Formula, Symmetry, Case, Theory, Remark, E_vac − E_VBM [eV], experiment
SrMg₂I₆, -, ultrathin sheet, r2SCAN-L, -, 6.64, -
rhombohedral Ag₃AuSe₂, "R32, No. 155", "(101̄0) surface plane, 8.4 Å film", GGA-PBEsol, -, 5.38, -
orthorhombic CaSnO₃, "Pnma, No. 62", "(100) surface plane, 5.7 Å film", r²SCAN, -, 5.89, "CaSnO3 (Pnma): ionisation energy = 8.305 eV (film, 12 nm, in situ UPS)"
monoclinic Ge₅Si, "P2₁/m, No. 11", "(100) surface plane, 13.8 Å film, hydrogen-capped", WC, -, 4.45, -
tetragonal NaBeP, "P4/nmm, No. 129", "(101) surface plane, 13.0 Å film", rMGGAC, -, 4.70, -
AsO₂, -, "Se(O) center (site 1 of 3) in a sheet, 1 in 16", optPBE-vdW, doubtful, 7.62, -
orthorhombic LaLu₂AlO₆, "Pmn2₁, No. 31", "(110) surface plane, 9.3 Å film", HISS, -, 5.55, -
monoclinic Sr₂FeTaO₆, "P2₁/c, No. 14", "(010) surface plane, 5.6 Å film", HSE06, not the ground state, 4.96, -
AcSCl, F-43m, "(110) surface, 22.1 Å film", TASK, -, 5.07, -
orthorhombic Ag₂SiS₃, "Cmc2₁, No. 36", "(100) surface plane, 11.4 Å film", HSE12s, -, 6.51, -
Na₃Ba₃As₂Bi, -, "thin film exposing the (101̄0) face, about 7 Å thick (on the ordered crystal's own axes), with Ca for the outermost Ba", HISS, -, 3.25, -
monoclinic TlHfS₂F, "P2₁/m, No. 11", "(010) surface plane, 3.6 Å film", r2SCAN+SOC, -, 6.36, -
orthorhombic AlB₂PAs₂, "Imm2, No. 44", "(100) surface plane, 3.5 Å film", HLE17, -, 6.81, -
BiSb3Se4Te2, Cm, "sheet, 2 layers", r2SCAN+D3(BJ), doubtful, 5.54, -
tetragonal NaAlSe₂, "I4/mcm, No. 140", "(100) surface plane, 15.1 Å film", GGA-PBEsol, -, 6.07, -
rhombohedral MgAgCl₃, "R3̄, No. 148", "(101̄1) surface plane, 10.7 Å film", LDA, -, 7.19, -
monoclinic In₂S₂Se, "C2/c, No. 15", "(001) surface plane, 6.0 Å film", GGA-PBEsol, -, 5.74, -
GeSi3, P-4m2, "(100) surface, 13.6 Å film, hydrogen-capped", HSE06, -, 4.88, -
trigonal ordered Ga₀.₂₅Al₀.₇₅P₀.₇₅As₀.₂₅, "P3m1, No. 156", "(112̄0) surface plane, 5.8 Å film", TM, -, 5.71, -
InSiS₃, -, "Si(In)× center in a sheet, 30-atom cell", HSE06, doubtful, 5.16, -
monoclinic CaYCuTe₃, "P2₁/m, No. 11", "(010) surface plane, 8.4 Å film", r2SCAN+rVV10+SOC, -, 4.93, -
trigonal Mg₂Al₂Se₃Te₂, "P3̄m1, No. 164", "ultrathin sheet, 2 layers", HSE06+D3, -, 5.63, -
monoclinic Y₂Cu₂O₅, "C2/m, No. 12", "(010) surface plane, 5.8 Å film", GGA-PBEsol, -, 4.38, -
monoclinic La₂Ti₂O₇, "C2/m, No. 12", "(110) surface plane, 17.3 Å film", r2SCAN+rVV10, -, 6.35, -